DFT results

magnesium aluminium oxide spinel in Fd-3m, cubic, +2% uniaxial strain along [110] / rigid-ion Morse (force field) / cell volume per atom: 9.5 Å³ per atom [measured: unstrained MgAl2O4 (Fd-3m): volume 9.45 Å³/atom (diffraction)]
Ge2Se3Sn2Te in Pm, monoclinic, +1.5% uniaxial strain along [010] / rVV10 / cell volume per atom: 28.6 Å³ per atom
Cu4InLa in F-43m, cubic / DFT (PBEsol) / E_form: -0.21 eV per atom
CaCl2-type RuO2 in Pnnm / DFT (LDA) / average DOS within approximately ±0.4 eV of the Fermi level: 0.703 states/eV per atom
Zn3CoN in P4/mmm / DFT (PBEsol) / cell volume per atom: 12.3 Å³ per atom
BeCu2S3SeSi in Cm, monoclinic / DFT (r2SCAN) / calculated lowest direct band-gap energy E_dir: 1.731 eV
Cd2HgTe4Zn in Pm, monoclinic / OFR2 / E_form: -0.38 eV per atom
As2HfTi2Zr in I4mm, tetragonal / hybrid DFT (HSE06) (remark: without LO-TO splitting) / highest-frequency Γ mode without LO–TO splitting: 372 cm-1
Ge2NbSc2Zr in P-4m2, tetragonal / hybrid DFT (HSE06) / cell volume per atom: 19.9 Å³ per atom
As2Mg2Sr in I4/mmm, tetragonal / DFT (PBEsol) / lowest optical phonon frequency at Γ (imaginary shown as negative): 55.15 cm-1
NbSe4Zr in I-4m2, tetragonal, -0.5% uniaxial strain along [001] / PET-OMAD-S (machine-learned potential) / cell volume per atom: 22.7 Å³ per atom
AgAlC4N4 in P-43m, cubic / DFT (r2SCAN) / static dielectric constant ε_0: 3.2
Au2CdI4 in P-42m / TASK / CBM effective mass: 0.27 m_0
KScTe2 in P-3m1, trigonal / DFT (LDA) / lowest optical phonon frequency at Γ (imaginary shown as negative): 94.02 cm-1
CdMg2Te6Zn3 in P3m1, trigonal / SCAN+rVV10 / cell volume per atom: 30.7 Å³ per atom
InKMgSr in F-43m, cubic / DFT (r2SCAN) / cell volume per atom: 36.3 Å³ per atom
Y3Sc2InN6 in P3m1 / TASK / calculated energy gap: 1.34 eV
Co4Hf3V in Im-3m, cubic / hybrid DFT (HSE06) / energy of mixing ΔE_mix (reference states: CoV and CoHf, both in space group Pm-3m): 13.29 meV atom⁻¹ / ν_VRH: 0.234 / longitudinal wave speed c_L in a polycrystal: 4.830 km/s / transverse wave speed c_T in a polycrystalline solid: 2.846 km/s / elastic-constant Debye temperature T_D: 376.8 K
SrCdS2O8 in R-3, on the lattice of SrMgS2O8 / PBEsol+D3(BJ) / calculated lowest direct band-gap energy E_dir: 5.193 eV
LaSi2NbO8 in I-4m2 / DFT (LDA) / calculated energy gap: 2.27 eV
ordered W0.5Mo0.5Ru in I4/mmm, tetragonal / rMS-RPBEl / E_form: 0.06 eV per atom
MgSn5 in P-62m, hexagonal / hybrid DFT (HSE06) / average DOS within approximately ±0.2 eV of the Fermi level: 0.502 states/eV per atom
InScSe3Zn in Cmcm, orthorhombic, +2% biaxial strain in the (010) plane / DFT (r2SCAN) (remark: without LO-TO splitting) / highest-frequency Γ mode without LO–TO splitting: 255 cm-1
AgIrS2 in R-3m / TPSS (remark: doubtful: it includes the strain energy of another functional's geometry) / E_form: -0.18 eV per atom